Computed values

Calculations on ordered Mg0.5Zn0.5Y [Fm-3m] with WC yield a heat of formation of -0.17 eV/atom. Calculations on Li2Mg2AsP [P-4m2] (2 + 2 superlattice) with r2SCAN yield a heat of formation of -0.91 eV/atom. Calculations on RbCl2F [P4/mmm] (+1% uniaxial strain along [100]) with PET-MAD-S 1.6 (machine-learned potential) (remark: without LO-TO splitting) yield a maximum zone-center phonon frequency (no LO-TO splitting) of 470 1/cm. Calculations on ordered Si0.5Ge0.5O2 [Pnc2] with DD-RSH-CAM yield a calculated band-gap energy of 7.34 eV. With HSE06, we obtain for Cs6OTe2 [Fm-3m] a calculated band-gap energy of 2.36 eV. Calculations on Mg2HgZn2S5 [R3m] with HSE06 yield a calculated minimum direct energy gap of 2.208 eV. Calculations on SrPtSi3 [I4mm] with r2SCAN yield a density of 6.588 g/cm3, a mean distance to the closest neighbouring atom of 2.594 Å, a unit-cell parameter a of 4.326 Å, a unit-cell edge length c of 9.885 Å and a Pt-site bond length averaged over the 5 nearest neighbours of 2.435 Å. In experiments on SrPtSi3 (I4mm), a = 4.313 Å (X-ray powder diffraction). With HSE06, we obtain for MoO3-II [P21/m] (+1.5% biaxial strain in the (001) plane) a calculated minimum direct energy gap of 4.385 eV. Experiment gives MoO3 (orthorhombic alpha-MoO3, Pnma) a smallest direct gap of 3.2 eV (nanostructure, diffuse reflectance spectroscopy). With r2SCAN, we obtain for Mg2TiSe4 [Fd-3m] (at 1.5 GPa) a lowest zone-center optical phonon frequency (negative if imaginary) of 69.40 1/cm. With PBEsol, we obtain for Cu2CaGeTe4 [I-42m] (-0.8% biaxial strain in the (100) plane) an average volume per atom of 29.4 A^3/atom. With HSE06, we obtain for HfTi2Re [Immm] (remark: without LO-TO splitting) a maximum zone-center phonon frequency (no LO-TO splitting) of 292 1/cm. With SCAN, we obtain for MgHgZnSe3 [P3m1] an average volume per atom of 25.9 A^3/atom. With EAM (force field), we obtain for Au2Ag3 [I4/mmm] (at 3 GPa) an average volume per atom of 16.8 A^3/atom. With PET-OMAD-S (machine-learned potential), we obtain for MgHf3N4 [Pm-3m] (+3.6% shear strain between [001] and [110]) (remark: without LO-TO splitting) a maximum zone-center phonon frequency (no LO-TO splitting) of 552 1/cm. With r²SCAN+rVV10, we obtain for 2H-molybdenum(IV) telluride (+4.5% shear strain between [1-100] and [0001]) a calculated band-gap energy of 0.86 eV. In the lab, unstrained MoTe2 (P63/mmc) shows a band gap of 1.0 eV (indirect, bulk). With r2SCAN, we obtain for InGa2Sb3 [Imm2] an average volume per atom of 30.8 A^3/atom. With LDA, we obtain for defect chalcopyrite zinc aluminum telluride a heat of formation of -0.42 eV/atom. Calculations on Hf3Zn2In [P4/mmm] with HSE06 yield a density of states within about 0.2 eV of the Fermi energy of 0.582 states/eV per atom. With HSE06, we obtain for CuAl2Se4 [I-42m] (remark: doubtful: it includes the strain energy of another functional's geometry) a heat of formation of -0.72 eV/atom. With MS0, we obtain for Ta3Al2 [P4/mbm] (remark: doubtful: it includes the strain energy of another functional's geometry) a heat of formation of -0.18 eV/atom. With EAM (force field), we obtain for Ti4CoCuAl4 [Amm2] (remark: doubtful: it relaxed to a cell whose proportions differ from the given one's by over 8%) a bulk modulus B0 of 77 GPa. Calculations on w-boron nitride (-1.2% uniaxial strain along [1-100]) with LDA yield a calculated band-gap energy of 4.95 eV. In experiments on unstrained BN (h-BN, P63/mmc), the band gap is 6.1 eV. With PBEsol, we obtain for Ba3HfSnPbO9 [P3m1] (on the lattice of Ba3HfTiSnO9) a calculated minimum direct energy gap of 2.425 eV. Calculations on Bi2Se3 (dibismuth triselenide) [P-42_1c] with SevenNet-l3i5 (machine-learned potential) yield an average volume per atom of 35.3 A^3/atom. In the lab, Bi2Se3 (R-3m) shows a volume of 28.38 Å³/atom (diffraction).